Calculated properties

1. K<sub>2</sub>AuSb [No. 63]: r²SCAN, of the electrons alone, at long wavelengths birefringence δ 0.736, real part of the refractive index 2.640
2. Te<sub>2</sub>SeO<sub>7</sub> [No. 2]: r²SCAN, of the electrons alone, at long wavelengths birefringence δ 0.127, real part of the refractive index 1.898
3. TaO<sub>2</sub>I [No. 8]: r²SCAN, of the electrons alone, at long wavelengths birefringence δ 0.247, real part of the refractive index 2.429
4. NaBeF<sub>3</sub> [No. 146]: r²SCAN, of the electrons alone, at long wavelengths birefringence δ 0.003, real part of the refractive index 1.321
5. BiBO<sub>3</sub> [No. 167]: HSE06, of the electrons alone, at long wavelengths birefringence δ 0.073, real part of the refractive index 2.079
6. Li<sub>2</sub>SnF<sub>6</sub> [No. 162]: HSE06, of the electrons alone, at long wavelengths birefringence δ 0.004, real part of the refractive index 1.450
7. RbB<sub>2</sub>F<sub>7</sub> [No. 1]: r²SCAN, of the electrons alone, at long wavelengths birefringence δ 0.013, real part of the refractive index 1.338
8. zinc-blende LiI [No. 216]: r²SCAN, of the electrons alone, at long wavelengths birefringence δ 0.000, real part of the refractive index 1.751; vs measured: LiI (Fm-3m): refractive index = 1.955 (at 589.3 nm)
9. HgSO<sub>4</sub> [No. 31]: HSE06, of the electrons alone, at long wavelengths birefringence δ 0.121, real part of the refractive index 1.791; vs measured: refractive index = 1.81 (at 589 nm, middle principal value)